formula  symmetry  system  method  volume [Å³ per atom]  experiment
TiSnS3Se  P3m1  -  DFT (LDA)  20  -
Pd  Fm-3m  -  MACE-MPA-0 (machine-learned potential)  16  volume 14.75 Å³/atom (diffraction)
InGa3As2Sb2  Amm2  under biaxial strain of +3% in the (010) plane  DFT-r2SCAN  28  -
TaNb4N5  Amm2  -  DFT-PBEsol  11  -
Sn4S7Se  P3m1  under uniaxial strain of +3% in the [0001] direction  PET-OMat-S+D3(BJ) (machine-learned potential)  24  -
PX-phase PbTiO3  -  under biaxial strain of +2.25% in the (001) plane  PET-MAD-S 1.6 (machine-learned potential)  15  unstrained PbTiO3 (I4/m): volume 14.65 Å³/atom (293 K, diffraction)
Sr2PbO4  Pbam  -  r2SCAN+D3(BJ)  16  volume 15.47 Å³/atom (diffraction)
cuprite (Cu2O)  -  under biaxial strain of +2.4% in the (001) plane  MS2  13  unstrained Cu2O (Pn-3m): volume 12.97 Å³/atom (diffraction)
GaAlP2  R3m  -  SevenNet-0 (machine-learned potential)  21  -
Na2TaNbO6  Amm2  -  DFT-PBEsol  16  -
hexagonal Ni2In  P63/mmc  -  PET-OMat-S (machine-learned potential)  14  volume 12.97 Å³/atom (diffraction)
Sr3NbZr2O9  P4/mmm  -  DFT-PBE  14  -
WMoTe4  P-6m2  under biaxial strain of -3% in the (0001) plane  DFT (LDA)  23  -
MgInAlO4  R3m  under uniaxial strain of +0.5% in the [0001] direction  DFT-PBEsol  11  -
MnFePt6  P4/mmm  under biaxial strain of +0.8% in the (100) plane  DFT-PBEsol  15  -
Tl2Ga2SeTe3  Pmm2  P = 4.5 GPa  DFT-PBEsol  25  -